| Formula | Space group | System | Method | Remark | Result | measured |
|---|---|---|---|---|---|---|
| monoclinic InGaAl4As6 (indium gallium aluminum arsenide) | Pm | - | r2SCAN+D3(BJ) | - | theoretical maximum bandgap in the neighbourhood of the Fermi energy 1.520 eV; theoretical HOMO-LUMO energy gap ΔEHL 1.520 eV | - |
| tetragonal Cd2HgSTe2 | I-4m2 | - | HSE06 hybrid DFT | - | theoretical maximum bandgap in the neighbourhood of the Fermi energy 0.826 eV; theoretical HOMO-LUMO energy gap ΔEHL 0.826 eV | - |
| chalcopyrite ZnSiP2 | - | Si-site Pb (Pb_{Si}), Pb doping level: 25% | r2SCAN0 | - | theoretical maximum bandgap in the neighbourhood of the Fermi energy 2.318 eV; theoretical HOMO-LUMO energy gap ΔEHL 2.318 eV | undoped ZnSiP2 (I-42d): band gap = 2.14 eV (124 K, pseudodirect or indirect, weak, E perpendicular to c, possibly defect-related, absorption) |
| orthorhombic Mg2TiO4 (magnesium titanium oxide) | Pbam | Ti-site Nb (Nb_{Ti}), 1/4 substitution | r2SCAN0 | - | theoretical maximum bandgap in the neighbourhood of the Fermi energy 4.095 eV; theoretical HOMO-LUMO energy gap ΔEHL 0.000 eV | - |
| BaCu2O2 | I41/amd | - | DFT-LDA | - | theoretical maximum bandgap in the neighbourhood of the Fermi energy 1.300 eV; theoretical HOMO-LUMO energy gap ΔEHL 1.300 eV | - |
| monoclinic Al5As3Se3 | Pm | - | HSE06 hybrid DFT | - | theoretical maximum bandgap in the neighbourhood of the Fermi energy 2.111 eV; theoretical HOMO-LUMO energy gap ΔEHL 2.111 eV | - |
| orthorhombic LaAuS2 (lanthanum gold sulfide) | Pbcm | neutral vacancy on the La sublattice (V_{La}), cell size N_atoms = 32 | HSE06 hybrid DFT | - | theoretical maximum bandgap in the neighbourhood of the Fermi energy 1.850 eV; theoretical HOMO-LUMO energy gap ΔEHL 0.000 eV | - |
| orthorhombic Ga6NP5 | C222 | - | SCAN+rVV10 | - | theoretical maximum bandgap in the neighbourhood of the Fermi energy 1.082 eV; theoretical HOMO-LUMO energy gap ΔEHL 1.082 eV | - |
| orthorhombic CsLi2Sb (cesium lithium antimonide) | Pmmn | neutral vacancy on the Sb sublattice (V_{Sb}), cell size N_atoms = 32 | DFT (PBEsol) | doubtful: the moment doesn't fit the electron count, so bands are partly filled on this k-mesh | theoretical maximum bandgap in the neighbourhood of the Fermi energy 0.483 eV; theoretical HOMO-LUMO energy gap ΔEHL 0.000 eV | - |
| monoclinic Ag2HgSiS2Se2 | C2 | Se-site Te (Te_{Se}), 1/8 substitution | r2SCAN+D3(BJ) | - | theoretical maximum bandgap in the neighbourhood of the Fermi energy 0.519 eV; theoretical HOMO-LUMO energy gap ΔEHL 0.519 eV | - |
| tetragonal K3PdH5 (potassium palladium hydride) | P4/mbm | K-site Sr (Sr_{K}) (10-fold site), 1/12 substitution | r2SCAN+D3(BJ)-ATM | doubtful: the moment doesn't fit the electron count, so bands are partly filled on this k-mesh | theoretical maximum bandgap in the neighbourhood of the Fermi energy 3.088 eV; theoretical HOMO-LUMO energy gap ΔEHL 0.000 eV | - |
| orthorhombic Cd2HgS2Se | Imm2 | - | DD-r2SCANH | - | theoretical maximum bandgap in the neighbourhood of the Fermi energy 1.375 eV; theoretical HOMO-LUMO energy gap ΔEHL 1.375 eV | - |
| monoclinic AlSCl | P2_1/m | Al-site Zn (Zn_{Al}), 1/8 substitution | B3LYP | - | theoretical maximum bandgap in the neighbourhood of the Fermi energy 3.893 eV; theoretical HOMO-LUMO energy gap ΔEHL 1.291 eV; total spin magnetic moment of the cell 1 μ_B; maximum local spin moment 0.389 μ_B | - |
| La3Au3Sb4 | I-43d | - | DD-r2SCANH | - | theoretical maximum bandgap in the neighbourhood of the Fermi energy 0.970 eV; theoretical HOMO-LUMO energy gap ΔEHL 0.970 eV | band gap = 0.15 eV (polycrystal, optical reflectivity) |
| orthorhombic ordered AlAs0.8Sb0.2 | Imm2 | neutral vacancy on the As sublattice (V_{As}) (site 1 of 2), cell size N_atoms = 30 | HSE06 hybrid DFT | doubtful: the moment doesn't fit the electron count, so bands are partly filled on this k-mesh | theoretical maximum bandgap in the neighbourhood of the Fermi energy 0.252 eV; theoretical HOMO-LUMO energy gap ΔEHL 0.000 eV; total spin magnetic moment of the cell 0.750 μ_B; maximum local spin moment 0.073 μ_B | - |
| WMoS3Se | - | neutral vacancy on the Se sublattice (V_{Se}) in a sheet, cell size N_atoms = 36 | HSE12 | - | theoretical maximum bandgap in the neighbourhood of the Fermi energy 1.991 eV; theoretical HOMO-LUMO energy gap ΔEHL 1.991 eV | - |
| monoclinic ordered Si3.5Ge2.5C | C2 | Si-site Ga (Ga_{Si}) (site 4 of 4), 1/21 substitution | DFT (PBEsol) | - | theoretical maximum bandgap in the neighbourhood of the Fermi energy 0.288 eV; theoretical HOMO-LUMO energy gap ΔEHL 0.000 eV | - |
| monoclinic GeSiN2O | Pc | N-site P (P_{N}) (site 1 of 4), 1/16 substitution | DSH | - | theoretical maximum bandgap in the neighbourhood of the Fermi energy 4.381 eV; theoretical HOMO-LUMO energy gap ΔEHL 4.381 eV | - |
| Cs5CuO2Te | P4/mmm | neutral Cu vacancy, 36-atom cell | r2SCAN+D3(BJ) | - | theoretical maximum bandgap in the neighbourhood of the Fermi energy 0.973 eV; theoretical HOMO-LUMO energy gap ΔEHL 0.000 eV | - |
| tetragonal CdSiP2 | I-42d | - | optB88-vdW | - | theoretical maximum bandgap in the neighbourhood of the Fermi energy 1.480 eV; theoretical HOMO-LUMO energy gap ΔEHL 1.480 eV | band gap = 2.2 eV (chalcopyrite, 298 K) |
| CaWO4 | I41/a | Bi substituting for Ca, 1 in 8 | r2SCAN0 | - | theoretical maximum bandgap in the neighbourhood of the Fermi energy 4.492 eV; theoretical HOMO-LUMO energy gap ΔEHL 0.000 eV; total spin magnetic moment of the cell 1 μ_B; maximum local spin moment 0.202 μ_B | - |
| InGa3Se4 | P63mc | Cd substituting for Ga (site 3 of 3), 1 in 18 | HSEsol | - | theoretical maximum bandgap in the neighbourhood of the Fermi energy 0.868 eV; theoretical HOMO-LUMO energy gap ΔEHL 0.000 eV; maximum local spin moment 0.120 μ_B | - |
| orthorhombic KAgCO3 | Ibca | O-site N (N_{O}) (4-fold site), 1/12 substitution | r2SCAN meta-GGA | doubtful | theoretical maximum bandgap in the neighbourhood of the Fermi energy 1.392 eV | - |
| YSc2AlN4 | R-3m | neutral Al-on-Y antisite, 32-atom cell | ωB97X | - | theoretical maximum bandgap in the neighbourhood of the Fermi energy 5.975 eV; theoretical HOMO-LUMO energy gap ΔEHL 5.975 eV | - |
| beta-Ag2HgI4 | - | neutral Hg on the Ag site (Hg_{Ag}) (site 1 of 2), cell size N_atoms = 35 | HSE06 hybrid DFT | - | theoretical maximum bandgap in the neighbourhood of the Fermi energy 1.123 eV; theoretical HOMO-LUMO energy gap ΔEHL 0.416 eV; total spin magnetic moment of the cell 1 μ_B; maximum local spin moment 0.325 μ_B | Ag2HgI4 (I-4): band gap = 2.45 eV (nanostructure, diffuse reflectance) |
| tetragonal MgAl2O4 (magnesium aluminum oxide) | I4_1/amd | Mg-site Ge (Ge_{Mg}), 1/4 substitution | r2SCAN meta-GGA | - | theoretical maximum bandgap in the neighbourhood of the Fermi energy 2.703 eV; theoretical HOMO-LUMO energy gap ΔEHL 2.703 eV | - |
| cubic CaF2 (calcium fluoride) | Fm-3m | Ca-site Ti (Ti_{Ca}), 1/16 substitution | HSE06 hybrid DFT | - | theoretical maximum bandgap in the neighbourhood of the Fermi energy 5.857 eV; theoretical HOMO-LUMO energy gap ΔEHL 3.448 eV; total spin magnetic moment of the cell 2 μ_B; maximum local spin moment 1.632 μ_B | undoped CaF2 (Fm-3m): band gap = 11.92 eV |
| KThCuS3 | Cmcm | neutral Cu-on-S antisite (5-fold site), 36-atom cell | HSEsol | - | theoretical maximum bandgap in the neighbourhood of the Fermi energy 1.601 eV; theoretical HOMO-LUMO energy gap ΔEHL 0.722 eV; total spin magnetic moment of the cell 1 μ_B; maximum local spin moment 0.089 μ_B | undoped KThCuS3 (Cmcm): optical gap = 2.95 eV (at an unstated temperature, by optical spectroscopy) |
| cubic Mo-Co-Ga compound MoCoGa | F-43m | Mo-site vanadium, 1/8 substitution | HSE06 hybrid DFT | - | theoretical maximum bandgap in the neighbourhood of the Fermi energy 0.225 eV; theoretical HOMO-LUMO energy gap ΔEHL 0.000 eV | - |
| Ba5Ta4O15 | P-3m1 | - | PBE0 | - | theoretical maximum bandgap in the neighbourhood of the Fermi energy 5.240 eV; theoretical HOMO-LUMO energy gap ΔEHL 5.240 eV | band gap = 4.06 eV (undoped) |
| orthorhombic VSe (vanadium selenide) | Cmcm | vanadium-site Na (Na_{V}), 1/16 substitution | HSE06 hybrid DFT | doubtful: the moment doesn't fit the electron count, so bands are partly filled on this k-mesh | theoretical maximum bandgap in the neighbourhood of the Fermi energy 2.100 eV; theoretical HOMO-LUMO energy gap ΔEHL 0.000 eV; total spin magnetic moment of the cell 2.25 μ_B; maximum local spin moment 2.565 μ_B | - |
| trigonal ordered CdS0.375Se0.625 | P3m1 | - | r2SCAN meta-GGA | - | theoretical maximum bandgap in the neighbourhood of the Fermi energy 1.163 eV; theoretical HOMO-LUMO energy gap ΔEHL 1.163 eV | - |